Calculations on TaNi₅ (#65) with vdW-DF3-opt1 yield a density of states within about 0.2 eV of the Fermi level of 0.771 states/eV per atom.

With LDA, we obtain for LaRhPdP₂(100) (#129) (6.3 Å film) a calculated band gap of 0.00 eV.

With HSE06, we obtain for hafnium germanate (HfGeO₄) (#125) a median energy of the optical transitions of 11.42 eV.

Calculations on Zr₂TiGa₂(101) (#127) (11.6 Å film) with SevenNet-0 (machine-learned potential) yield a surface energy of 1.83 J/m2.

In the lab, undoped MgSiAs2 (I-42d) shows a band gap of 1.83 eV. With r2SCAN+SOC, we obtain for a Cl-for-As substitution in chalcopyrite magnesium silicon arsenide (12.5% Cl) a calculated widest gap near the Fermi level of 0.550 eV and a calculated gap between filled and empty levels of 0.550 eV.

Calculations on As substituting for P in K4BeP2 (R-3m) (1 in 14) with r²SCAN yield a lattice constant a of 5.577 Å, a lattice constant c of 25.21 Å, a mean distance from the doped site to its nearest neighbour of 2.074 Å and a change in volume per atom of 0.487 %.

With PBEsol, we obtain for a neutral S vacancy (site 1 of 2) in Y₈CP₃S₄ (#166) (32-atom cell) a density of states within about 0.4 eV of the Fermi level of 0.356 states/eV per atom.

With SevenNet-l3i5 (machine-learned potential), we obtain for Br substituting for Te (next to 1 Be and 3 Hg) in BeHg3Te4 (Amm2) (1 in 16) a substitution energy of -0.79 eV.

With N12, we obtain for MgCd₂Se₃(010) (#44) (6.4 Å film) (remark: doubtful: it includes the strain energy of another functional's geometry) a surface energy of 0.28 J/m2.

Calculations on Ca₃IrIn₃Ge₂(10-10) (#189) (12.6 Å film) with PBEsol yield a density of states within about 0.2 eV of the Fermi level of 0.610 states/eV per atom.

With MN15, we obtain for Rb3RhF6 (P-3m1) a calculated band gap of 7.14 eV.

Calculations on SnGe(100) (#4) (12.6 Å film, hydrogen-capped) with HISS yield a calculated smallest direct gap of 1.288 eV.